Ag2CdSiSe4 (I-42m) | B3LYP+SOC | elastic constant C33: 60.10 GPa | elastic constant C44: 21.42 GPa | Poisson's ratio (Hill average): 0.332 | longitudinal speed of sound in a polycrystal: 3.633 km/s | transverse speed of sound in a polycrystal: 1.821 km/s | elastic Debye temperature: 201.9 K
RhSiY (P4/nmm, #129) | PBEsol | elastic constant C33: 148.8 GPa | elastic constant C44: 66.16 GPa | Poisson's ratio (Hill average): 0.253 | longitudinal speed of sound in a polycrystal: 5.640 km/s | transverse speed of sound in a polycrystal: 3.243 km/s | elastic Debye temperature: 407.0 K
CaMg2Sb2 (P-3m1, #164) | PBEsol | elastic constant C33: 69.21 GPa | elastic constant C44: 29.70 GPa | Poisson's ratio (Hill average): 0.235 | longitudinal speed of sound in a polycrystal: 4.475 km/s | transverse speed of sound in a polycrystal: 2.633 km/s | elastic Debye temperature: 286.6 K [observed: longitudinal speed of sound = 4.33 km/s (polycrystal), transverse speed of sound = 2.716 km/s (polycrystal)]
AgAlGeO4 (I-4, #82) | PBEsol | elastic constant C33: 91.86 GPa | elastic constant C44: 29.56 GPa | Poisson's ratio (Hill average): 0.355 | longitudinal speed of sound in a polycrystal: 4.902 km/s | transverse speed of sound in a polycrystal: 2.324 km/s | elastic Debye temperature: 321.6 K
Sc2Te (P4/nmm, #129) | AM05 | elastic constant C33: 60.37 GPa | elastic constant C44: 47.35 GPa | Poisson's ratio (Hill average): 0.254 | longitudinal speed of sound in a polycrystal: 4.660 km/s | transverse speed of sound in a polycrystal: 2.675 km/s | elastic Debye temperature: 304.0 K
LiCuInAlSe4 (I-4) | HISS | elastic constant C33: 74.97 GPa | elastic constant C44: 30.79 GPa | highest zone-centre vibration of the computed cell: 380.8 cm⁻¹ | energy of mixing from Cu2InAlSe4 and Li2InAlSe4 in the I-4 structure: 5.223 meV/atom | Poisson's ratio (Hill average): 0.304 | longitudinal speed of sound in a polycrystal: 4.182 km/s
HgP2 (P63/mmc) | rVV10 | elastic constant C33: 31.13 GPa | elastic constant C44: 3.96 GPa | Poisson's ratio (Hill average): 0.288
Mn3Nb2V (P4/mmm, #123) | PBEsol | elastic constant C33: 468.6 GPa | elastic constant C44: 67.12 GPa | Poisson's ratio (Hill average): 0.321 | longitudinal speed of sound in a polycrystal: 6.660 km/s | transverse speed of sound in a polycrystal: 3.419 km/s | elastic Debye temperature: 483.8 K
Ca2CuNiGe2 (P-4m2) | HISS | elastic constant C33: 94.56 GPa | elastic constant C44: 35.40 GPa | Poisson's ratio (Hill average): 0.237 | longitudinal speed of sound in a polycrystal: 4.857 km/s | transverse speed of sound in a polycrystal: 2.851 km/s | elastic Debye temperature: 348.6 K
CuSSbSi (R3m, #160) | PBEsol | elastic constant C33: 148.5 GPa | elastic constant C44: 26.44 GPa | Poisson's ratio (Hill average): 0.283 | longitudinal speed of sound in a polycrystal: 4.978 km/s | transverse speed of sound in a polycrystal: 2.737 km/s | elastic Debye temperature: 327.9 K
GaPt4Si (P4/mmm, #123) | PBEsol | elastic constant C33: 339.1 GPa | elastic constant C44: 63.26 GPa | Drude plasma energy (mean over directions): 6.023 eV | Drude plasma energy (in the basal plane): 5.998 eV | Drude plasma energy (along c): 6.074 eV | resistivity times mean free path, ρλ (mean over directions): 17.34 10⁻¹⁶ Ω m²
BaFGe (R-3m, #166) | PBEsol | elastic constant C33: 91.13 GPa | elastic constant C44: 34.10 GPa | Poisson's ratio (Hill average): 0.270 | longitudinal speed of sound in a polycrystal: 4.123 km/s | transverse speed of sound in a polycrystal: 2.316 km/s | elastic Debye temperature: 268.9 K
magnesium selenide (R3m, #160) | PBEsol | elastic constant C33: 71.95 GPa | elastic constant C44: 13.46 GPa | Poisson's ratio (Hill average): 0.360 | longitudinal speed of sound in a polycrystal: 4.545 km/s | transverse speed of sound in a polycrystal: 2.123 km/s | elastic Debye temperature: 239.8 K
Cu2Si2Zr (I4/mmm, #139) | PBEsol | elastic constant C33: 260.4 GPa | elastic constant C44: 78.60 GPa | Drude plasma energy (mean over directions): 3.114 eV | Drude plasma energy (in the basal plane): 3.176 eV | Drude plasma energy (along c): 2.988 eV | resistivity times mean free path, ρλ (mean over directions): 25.48 10⁻¹⁶ Ω m²
HfZr2Ru3 (P4/mmm) | PBEsol | elastic constant C33: 369.3 GPa | elastic constant C44: 73.19 GPa | Poisson's ratio (Hill average): 0.306 | longitudinal speed of sound in a polycrystal: 5.436 km/s | transverse speed of sound in a polycrystal: 2.876 km/s | elastic Debye temperature: 374.0 K
CsNaO (P4/nmm, #129) | PBEsol | elastic constant C33: 12.91 GPa | elastic constant C44: 6.05 GPa | Poisson's ratio (Hill average): 0.248 | longitudinal speed of sound in a polycrystal: 2.632 km/s | transverse speed of sound in a polycrystal: 1.523 km/s | elastic Debye temperature: 182.2 K
H2In2Sr (P-3m1, #164) | HSE06 | elastic constant C33: 47.55 GPa | elastic constant C44: 26.19 GPa | Poisson's ratio (Hill average): 0.201 | longitudinal speed of sound in a polycrystal: 3.741 km/s | transverse speed of sound in a polycrystal: 2.289 km/s | elastic Debye temperature: 278.4 K
LaNiZnGe2 (I-4m2) | PBEsol | elastic constant C33: 167.8 GPa | elastic constant C44: 39.53 GPa | Drude plasma energy (mean over directions): 3.852 eV | Drude plasma energy (in the basal plane): 4.070 eV | Drude plasma energy (along c): 3.373 eV | resistivity times mean free path, ρλ (mean over directions): 20.15 10⁻¹⁶ Ω m²
ordered Ga0.2Sc0.8N (I-4, #82) | HISS | elastic constant C33: 201.7 GPa | elastic constant C44: 87.58 GPa | highest zone-centre vibration of the computed cell: 640.1 cm⁻¹ | Poisson's ratio (Hill average): 0.349 | longitudinal speed of sound in a polycrystal: 7.859 km/s | transverse speed of sound in a polycrystal: 3.786 km/s
YAlSn (P-6m2) | HSE06 | elastic constant C33: 97.76 GPa | elastic constant C44: 47.28 GPa | Poisson's ratio (Hill average): 0.272 | longitudinal speed of sound in a polycrystal: 4.642 km/s | transverse speed of sound in a polycrystal: 2.598 km/s | elastic Debye temperature: 299.7 K
BrO6PtRb (P312, #149) | PBEsol | elastic constant C33: 57.13 GPa | elastic constant C44: 13.45 GPa | Poisson's ratio (Hill average): 0.297 | longitudinal speed of sound in a polycrystal: 4.199 km/s | transverse speed of sound in a polycrystal: 2.258 km/s | elastic Debye temperature: 300.3 K
Ta5Mo (P-3m1) | HSE03 | elastic constant C33: 308.8 GPa | elastic constant C44: 86.42 GPa | Poisson's ratio (Hill average): 0.347 | longitudinal speed of sound in a polycrystal: 4.452 km/s | transverse speed of sound in a polycrystal: 2.155 km/s | elastic Debye temperature: 277.1 K
HgMgP4Si2 (I-4, #82) | PBEsol | elastic constant C33: 102.3 GPa | elastic constant C44: 50.22 GPa | Poisson's ratio (Hill average): 0.301 | longitudinal speed of sound in a polycrystal: 5.683 km/s | transverse speed of sound in a polycrystal: 3.034 km/s | elastic Debye temperature: 366.9 K
BaF5Sc (P4/mmm, #123) | PBEsol | elastic constant C33: 154.9 GPa | elastic constant C44: 21.35 GPa | Poisson's ratio (Hill average): 0.322 | longitudinal speed of sound in a polycrystal: 5.541 km/s | transverse speed of sound in a polycrystal: 2.838 km/s | elastic Debye temperature: 405.8 K
Ca3N6W2 (I4/mmm, #139) | PBEsol | elastic constant C33: 211.2 GPa | elastic constant C44: 51.14 GPa | Poisson's ratio (Hill average): 0.297 | longitudinal speed of sound in a polycrystal: 6.140 km/s | transverse speed of sound in a polycrystal: 3.300 km/s | elastic Debye temperature: 462.9 K
Pb3MgSe4 (R-3m) | PBEsol | elastic constant C33: 84.82 GPa | elastic constant C44: 41.75 GPa | Poisson's ratio (Hill average): 0.284 | longitudinal speed of sound in a polycrystal: 3.527 km/s | transverse speed of sound in a polycrystal: 1.938 km/s | elastic Debye temperature: 216.1 K
AgIn4Ni (P4/mmm, #123) | BLYP | elastic constant C33: 62.35 GPa | elastic constant C44: 15.45 GPa | Poisson's ratio (Hill average): 0.315 | longitudinal speed of sound in a polycrystal: 3.026 km/s | transverse speed of sound in a polycrystal: 1.573 km/s | elastic Debye temperature: 179.0 K
B3GaP4 (P3m1) | PBEsol | elastic constant C33: 380.0 GPa | elastic constant C44: 88.97 GPa | Poisson's ratio (Hill average): 0.209 | Vickers hardness (empirical estimate): 14.47 GPa | longitudinal speed of sound in a polycrystal: 8.611 km/s | transverse speed of sound in a polycrystal: 5.225 km/s
AlIn3N6Sc2 (P3m1, #156) | PBEsol | elastic constant C33: 392.5 GPa | elastic constant C44: 100.9 GPa | Poisson's ratio (Hill average): 0.259 | longitudinal speed of sound in a polycrystal: 7.309 km/s | transverse speed of sound in a polycrystal: 4.166 km/s | elastic Debye temperature: 612.7 K
ordered Zn0.8Hg0.2O (I4/m, #87) | PBEsol | elastic constant C33: 236.3 GPa | elastic constant C44: 62.63 GPa | Poisson's ratio (Hill average): 0.365 | longitudinal speed of sound in a polycrystal: 5.235 km/s | transverse speed of sound in a polycrystal: 2.413 km/s | elastic Debye temperature: 367.8 K
AgCl4Cu2 (I-4, #82) | GFN1-xTB (tight binding) | elastic constant C33: 22.62 GPa | elastic constant C44: 6.53 GPa | Poisson's ratio (Hill average): 0.372 | longitudinal speed of sound in a polycrystal: 2.674 km/s | transverse speed of sound in a polycrystal: 1.209 km/s | elastic Debye temperature: 135.7 K
NNbTa (P4/nmm, #129) | r2SCAN | elastic constant C33: 403.7 GPa | elastic constant C44: 93.66 GPa | Poisson's ratio (Hill average): 0.314 | longitudinal speed of sound in a polycrystal: 5.892 km/s | transverse speed of sound in a polycrystal: 3.071 km/s | elastic Debye temperature: 433.8 K